Calculated properties

Formula, Symmetry, System, Method, Remark, Result, experiment
WVO4, Cmmm, -, PBE, -, magnetic moment 0.4 μB per atom, -
Zn2SnSiO6, "R3, #146", under biaxial strain of +1% in the (11-20) plane, PBEsol, -, "energy relative to the unstrained cell 1.973 meV/atom; mean in-plane stress, positive in tension 3.450 GPa", -
SnSiO4, "C2, #5", under biaxial strain of +1.5% in the (100) plane, HSE06@PBE, -, calculated smallest direct gap 4.063 eV, -
ScTaC2, "R-3m, #166", -, SevenNet-0 (machine-learned potential), without LO-TO splitting, highest zone-center phonon 715 cm⁻¹, -
Fe3Co3PtNi5, "Pm, #6", under uniaxial strain of +2.4% in the [001] direction, PBEsol, -, volume 11 Å³ per atom, -
Ga2PAs, "F-43m, #216", -, HSE06@PBE, -, calculated band gap 1.8 eV, "Ga2PAs (alloy, F-43m): band gap 2.0 eV (300 K)"
HfTiB2, "Pmn21, #31", -, PET-OMAD-S (machine-learned potential), -, volume 12 Å³ per atom, -
LiAgGa2Si2, "P-3m1, #164", at p = 1.5 GPa, PBE, -, calculated band gap 0.0 eV, -